Simulation summary

Cu3Au-type MnPt3 by PET-OMat-S (machine-learned potential) → average volume per atom 15.1 Å³/atom [expt.: volume 14.80 Å³/atom (diffraction)]
L12-ordered Fe3Pt by GGA-PBEsol → electronic DOS in a window of about ±0.2 eV centered on the Fermi energy 1.158 states/eV per atom, mean magnitude of the group velocity on the Fermi surface 3.181 10⁵ m/s, spin polarization P close to the Fermi level -36.58 %, largest on-site spin moment 2.576 Bohr magnetons, directionally averaged bare plasma frequency 6.181 eV, direction-averaged ρλ 6.216 10⁻¹⁶ Ω m² [expt.: ordered moment 2.7 μB (for Fe)]
tetragonal zinc monoxide (P4/mmm), -2% biaxial strain parallel to (001) by rev-vdW-DF2 → unit-cell parameter a 2.784 Å, mass per unit volume 4.902 g cm⁻³, average nearest-neighbor distance ⟨dNN⟩ 1.968 Å, shortest bond length from O to its first coordination sphere 1.968 Å, maximum first-shell bond length around oxygen 1.968 Å [expt.: unstrained ZnO (zincite, P63mc): density 5.6 g/cm³ (synthetic)]
tetragonal tungsten triselenide (P4/nmm) by SevenNet-l3i5 (machine-learned potential) → energy difference ΔE with respect to the P4/ncc phase 180.1 meV per atom
rhombohedral bismuth iron oxide (R3c), 5 GPa by PBEsol+U (remark: doubtful) → reciprocal of the direction-averaged inverse hole effective mass 1.477 mₑ
trigonal WTiSe2Te2 (P3m1) by rev-vdW-DF2 → average volume per atom 23.6 Å³/atom
Sn (Pm-3m) by GGA-PBEsol → average volume per atom 27.7 Å³/atom [expt.: Sn (I41/amd): volume 27.06 Å³/atom (298 K, diffraction)]
tetragonal ZrGa3 (I4/mmm), in the unit cell of TaGa3 by GGA-PBEsol → lowest zone-center optical phonon frequency (negative if imaginary) 79.25 cm⁻¹
cubic titanium orthosilicate (F-43m) by LAK → E_f -3.14 eV atom⁻¹
M'-LuTaO4 (P2/c), +3% biaxial strain in the (001) plane by GGA-PBEsol → reciprocal of the direction-averaged inverse hole effective mass 2.178 mₑ, strain-induced change in total energy 13.61 meV per atom, average in-plane stress (tensile positive) 5.744 GPa
Cd (Fm-3m) by GGA-PBEsol → mass per unit volume 8.864 g cm⁻³, unit-cell parameter a 4.384 Å [expt.: Cd (hexagonal, P63/mmc): density 8.65 g/cm³ (298 K)]
CsAgF3 (I4/mcm), -3.6% biaxial strain in the (100) plane by PET-OMat-S (machine-learned potential) → average volume per atom 18.3 Å³/atom [expt.: unstrained CsAgF3 (I4/mcm): volume 17.94 Å³/atom (diffraction)]
alpha-trisilicon tetranitride, -1% biaxial strain parallel to (0001) by HSE → computed lowest direct band-gap energy E_dir 6.359 eV [expt.: unstrained Si3N4 (P31c): optical gap 5.6 eV (powder, diffuse reflectance edge)]
HgZrTa2O8 (Cm) by GGA-PBE (remark: doubtful) → reciprocal of the direction-averaged inverse hole effective mass 2.130 mₑ
cubic Rb3CrF6 (Fm-3m) by PBE+U → unit-cell parameter a 9.214 Å [expt.: a = 9.03 Å (cubic high-temperature form)]
Sn4S5Se3 (Cm), -1.5% biaxial strain in the (100) plane by PET-OMAD-S (machine-learned potential) → strain-induced change in total energy 2.310 meV per atom, average in-plane stress (tensile positive) -1.091 GPa
Ga2AlN3 (Immm), -3% uniaxial strain along [100] by GW (G₀W₀@PBE) → computed lowest direct band-gap energy E_dir 2.721 eV [expt.: Ga2AlN3 (alloy, P63mc): band gap 4.09 eV (film, photoluminescence peak)]
rhombohedral Sc2YAl2N5 (R-3m) by r²SCAN → electron effective mass m* 0.33 mₑ
Tl2SnGeCl6 (Pm) by SevenNet-0 (machine-learned potential) → G_VRH 3.18 GPa, Young's modulus (Voigt–Reuss–Hill average) 8.59 GPa, isotropic Poisson ratio (VRH) 0.349, aggregate compressional wave velocity VP 1.843 km/s, aggregate shear-wave velocity VS 0.887 km/s, θD from the mean sound velocity 92.21 K
monoclinic InAlO3 (Cc), +3% uniaxial strain parallel to [010] by HSE06@PBE → computed lowest direct band-gap energy E_dir 3.868 eV
orthorhombic WAl2B2 (Imm2) by PET-OMat-S (machine-learned potential) → lowest zone-center optical phonon frequency (negative if imaginary) 150.5 cm⁻¹
CoNiSi2 (P4/mmm), -1.2% biaxial strain in the (100) plane by GGA-PBEsol (remark: without LO-TO splitting) → highest phonon wavenumber at q = 0 (without LO–TO splitting) 401 cm⁻¹
W3MoSe7Te (P3m1), +3% uniaxial strain along [1-100], other dimensions held by PBE0@PBE → computed bandgap energy 1.79 eV
BiSbTe3, sheet by HSE06@PBE (remark: doubtful) → electron affinity χ 4.11 eV